Computed values

## NiTiO3 in R3, no. 146
SevenNet-0 (machine-learned potential) results
remark: without LO-TO splitting
highest zone-center phonon frequency: 654 cm-1
observed: NiTiO3 (R-3): highest zone-centre phonon = 705 cm⁻¹ (powder, Raman spectroscopy)

## NbS2, two-dimensional structure
SevenNet-0 (machine-learned potential) results
remark: without LO-TO splitting
highest zone-center phonon frequency: 343 cm-1

## V6NiGe in Pm-3, no. 200
SevenNet-l3i5 (machine-learned potential) results
remark: without LO-TO splitting
highest zone-center phonon frequency: 288 cm-1

## IrAsF6 in R-3, no. 148
SevenNet-0 (machine-learned potential) results
remark: without LO-TO splitting
highest zone-center phonon frequency: 547 cm-1

## Mg3WPd12 in P4/mmm, no. 123
SevenNet-l3i5 (machine-learned potential) results
remark: without LO-TO splitting
highest zone-center phonon frequency: 244 cm-1

## CsRbBrI in P4/mmm, no. 123, uniaxially strained by -3% along [100], zero transverse strain
PBEsol results
remark: without LO-TO splitting
highest zone-center phonon frequency: 95 cm-1

## Fe2CoNi5 in Pmmm, no. 47
MEAM (force field) results
remark: without LO-TO splitting
highest zone-center phonon frequency: 305 cm-1

## Ti8Fe6CoIr in I4/mmm, no. 139
PBEsol results
remark: without LO-TO splitting
highest zone-center phonon frequency: 375 cm-1